[r²SCAN+U] tetragonal Sr₃Pb₂Mn₅O₁₅ [#123]: calculated energy band gap = 0.4 eV
[r²SCAN+U] KCr(CO3)2 [R-3]: calculated energy band gap = 3.3 eV
[r²SCAN+rVV10] FrCsPdBr4 [Aea2]: calculated energy band gap = 0.9 eV
[HSE06] orthorhombic LiTiNS [#59]: calculated energy band gap = 1.3 eV
[r²SCAN] cubic KBaBiWO₆ [#216]: calculated energy band gap = 2.3 eV
[r²SCAN] tetragonal UNiGa₅ [#123]: calculated energy band gap = 0.0 eV; vs experimental value: band gap = 0 eV (a metal, no gap)
[PBE0] triclinic KMg(CO₃)(HCO₃) [#1]: calculated energy band gap = 6.7 eV
[HSE06] monoclinic BiBrCl₂ [#14]: calculated energy band gap = 3.8 eV
[HSE06] monoclinic MnCrS₂ [#12]: calculated energy band gap = 1.7 eV
[GW (G0W0@r²SCAN)] K2BeSnTe4 [I-42m], start: r²SCAN: calculated energy band gap = 1.9 eV
[HSE06] monoclinic FrFeF₃ [#15]: calculated energy band gap = 3.0 eV
[r²SCAN] hexagonal Mg₄MoO₃N₂ [#194]: calculated energy band gap = 1.2 eV
[r²SCAN+rVV10] cubic Rb₂PtCl₆ (rubidium hexachloroplatinate(IV)) [#225]: calculated energy band gap = 2.0 eV
[HSE06] tetragonal AgCd₂GaTe₄ [#121]: calculated energy band gap = 1.3 eV
[DD-r²SCANH with spin-orbit coupling] KNbWO6 [P3]: calculated energy band gap = 6.6 eV
[DD-RSH-CAM with spin-orbit coupling] ZnIn2Se4 [I-4]: calculated energy band gap = 2.2 eV; vs experimental value: band gap = 1.82 eV
[r²SCAN] orthorhombic Lu₂NiSi₃ [#20]: calculated energy band gap = 0.0 eV
[HSE06] monoclinic NaAl(SO₄)₂ (sodium aluminium sulfate) [#5]: calculated energy band gap = 7.3 eV
[HSE06] monoclinic ordered Zr₀.₅Ti₀.₅O₂ [#12]: calculated energy band gap = 5.1 eV; vs experimental value: Zr0.5Ti0.5O2 (alloy, Pbcn): band gap = 3.65 eV (diffuse reflectance at room temperature)
[r²SCAN] monoclinic NaFe(SeO₃)₂ [#14]: calculated energy band gap = 1.7 eV
[r²SCAN+U] rhombohedral NiCoAc₂O₆ [#148]: calculated energy band gap = 0.1 eV
[PBE] cubic HgAl₂O₄ [#227]: calculated energy band gap = 1.3 eV
[HSE06] triclinic Ba₃Ti₂O₆(O₂) [#1]: calculated energy band gap = 3.3 eV
[r²SCAN] SrNi2Pd3 [P6/mmm]: calculated energy band gap = 0.0 eV
[HSE06] rhombohedral Li₄SnS₃ [#166]: calculated energy band gap = 2.3 eV
[r²SCAN] tetragonal Sr₂CdN₂ [#139]: calculated energy band gap = 0.7 eV
[r²SCAN] CsNa5S3 [Amm2]: calculated energy band gap = 2.5 eV
[DD-r²SCANH with spin-orbit coupling] orthorhombic K₂PdBr₃F [#38]: calculated energy band gap = 3.6 eV
[HSE06] rhombohedral Rb₃CuC₄ [#166]: calculated energy band gap = 4.1 eV
[r²SCAN] tetragonal VCo₂IrH [#131]: calculated energy band gap = 0.0 eV
[HSE06] tetragonal CaTeO₃ (calcium tellurite) [#76]: calculated energy band gap = 4.6 eV
[r²SCANh] tetragonal ZnInBS₄ [#82]: calculated energy band gap = 3.2 eV